First-principles data

r2SCAN+rVV10 predicts that AlCo5MoTa (No. 38) has a DOS near EF (about ±0.4 eV) of 0.790 states/eV per atom.
r2SCAN+rVV10 gives a V_{Ga}^{0} center (site 2 of 3) in Ga4Ni3MnY2 (No. 115) (30-atom host supercell) (remark: doubtful) a net spin magnetization integrated over the cell of 10.55 μB.
HSE12+SOC gives the (110) surface plane of Ca3BaGe2 (No. 26) (thickness t = 8.6 Å) an ionization potential (IP) of 2.58 eV.
OFR2 predicts that a Se_{Sb} center in Sr2SbBr (No. 166) (1 out of 7) (remark: doubtful: it includes the strain energy of another functional's geometry) has a substitutional energy of -1.42 eV.
r2SCAN meta-GGA gives the (010) surface plane of Mo3V (No. 71) (thickness t = 10.9 Å) a DOS near EF (about ±0.2 eV) of 0.763 states/eV per atom.
MACE-MPA-0 (machine-learned potential) predicts that a neutral Ni-on-Mn antisite (14-fold site) in Mn4Co5Ni (P4/mmm) (40-atom cell, from the pure elements) has a defect formation energy of 0.54 eV.
DFT-LDA predicts that Ga4Ni2Ca3 (No. 12) has a DOS near EF (about ±0.2 eV) of 0.565 states/eV per atom.
GAM gives a sheet of GaTeSiAs (P3m1) (4 layers) (remark: doubtful) an ionization potential (IP) of 5.15 eV.
BEEF-vdW gives hexagonal diplatinum silicide (remark: doubtful) a DOS near EF (about ±0.4 eV) of 0.243 states/eV per atom.
HSE06 hybrid DFT gives Zn2EuSi2 (No. 69) a calculated band-gap energy of 0.00 eV.
EAM (force field) gives Cu5Pt7 (No. 99) a B0 of 202 GPa.
DFT-LDA predicts that an I_{Br} center (site 1 of 8) in RbBr4 (No. 1) (1 out of 24) has a substitutional energy of 0.20 eV.
r2SCAN meta-GGA gives an In_{Si} center in Sn2GeSi (No. 187) (1 out of 8) (remark: doubtful) a substitutional energy of 0.29 eV.
HSE06 hybrid DFT predicts that a V_{Ru}^{0} center in AgRuSrP (No. 129) (32-atom host supercell) has a DOS near EF (about ±0.4 eV) of 0.333 states/eV per atom.
r2SCAN+SOC predicts that InCdLiSe3 (No. 8) (remark: doubtful: it includes the strain energy of another functional's geometry) has a formation energy from the elements of -0.94 eV atom⁻¹.
r2SCAN meta-GGA predicts that a V_{Ba}^{0} center in SrBaGe2 (No. 26) (32-atom host supercell) has a maximum atomic displacement in the host lattice of 0.192 Å.
When LaVO4 (I41/amd) is measured, the bulk modulus is 93 GPa (nanostructure, high-pressure XRD). r2SCAN meta-GGA predicts that tetragonal LaVO4 (I41/amd) has a B0 of 117 GPa.
r2SCAN meta-GGA gives the (110) surface plane of ZnPt2Fe (No. 123) (thickness t = 9.8 Å) a DOS near EF (about ±0.2 eV) of 0.523 states/eV per atom, a spin polarization around the Fermi energy of -48.97 % and a max. atomic spin moment ms of 3.451 μB.
r2SCAN meta-GGA predicts that a neutral Kr interstitial in Na2NiFeF7 (Imma) (44-atom cell) (remark: not the ground state) has a net spin magnetization integrated over the cell of 28 μB and a max. atomic spin moment ms of 4.266 μB.
r2SCAN meta-GGA predicts that an Al_{Mg} center in In2Zr9Mg (No. 123) (1 out of 4) has a substitutional energy of -1.48 eV.
HSE06 hybrid DFT predicts that the (110) surface plane of Al3Cu4W (No. 123) (thickness t = 9.7 Å) has a WF of 4.39 eV.
HLE17 predicts that the (110) surface plane of ZnAgY4 (No. 123) (thickness t = 7.5 Å) has a DOS near EF (about ±0.2 eV) of 1.196 states/eV per atom.
HSE06 hybrid DFT predicts that the (100) surface plane of PdSr2 (No. 140) (thickness t = 3.7 Å) has a DOS near EF (about ±0.2 eV) of 0.538 states/eV per atom.
HSE06 hybrid DFT gives TlLi2AsS4 (No. 121) a calculated min. direct gap of 2.447 eV and a harmonic mean of the directional hole effective masses of 0.707 m_0.